First-principles data

Compound  Symmetry  Case  observed  Theory  Remark  Highest-frequency Γ mode without LO–TO splitting [cm^-1]
Cd2MgS5Zn2  Imm2, No. 44  under biaxial strain of -0.5% in the (001) plane  -  hybrid DFT (HSE06)  without LO-TO splitting  391
Co2YZn3  Cmmm, No. 65  -  -  PET-OMat-S (machine-learned potential)  without LO-TO splitting  277
CsF6KSb  P3m1, No. 156  in the CsKBiF6 lattice  -  DFT (r2SCAN)  without LO-TO splitting  500
hexagonal yttrium disilicide  -  -  -  DFT (r2SCAN)  without LO-TO splitting  404
S2Se4Sn3  Cm, No. 8  under biaxial strain of +1.5% in the (001) plane  -  PET-OMat-S+D3(BJ) (machine-learned potential)  without LO-TO splitting  290
Ge3C  R-3m  -  -  DFT (PBEsol)  without LO-TO splitting  637
Co3Pt  Pm-3m, No. 221  -  -  HSEsol  without LO-TO splitting  265
Al3CoPt2  P4/mmm, No. 123  -  -  HISS  without LO-TO splitting  407
Mn3Pt  P6_3/mmc, No. 194  in the Mn3Pb lattice  -  hybrid DFT (HSE06)  without LO-TO splitting  183
WGe2  P6222  -  -  DFT (PBEsol)  without LO-TO splitting  252
Ba2Se6TiZr  Fm-3m, No. 225  -  -  DFT (PBEsol)  without LO-TO splitting  271
β-lead dioxide  P4_2/mnm, No. 136  [100] axis strained by +1.5%, remaining dimensions unchanged  unstrained PbO2 (P42/mnm): highest zone-centre phonon 653 cm⁻¹ (Raman)  DFT (LDA)  without LO-TO splitting  650
Co2Si2Sn  P-3m1, No. 164  -  -  DFT (PBEsol)  without LO-TO splitting  437
Hf5Pt3  P-4m2, No. 115  -  -  DFT (r2SCAN)  without LO-TO splitting  231
WMoPt2  Pmmm  -  -  PET-OMAD-S (machine-learned potential)  without LO-TO splitting  198
CoCu2In2  P3m1, No. 156  -  -  DFT (PBEsol)  without LO-TO splitting  224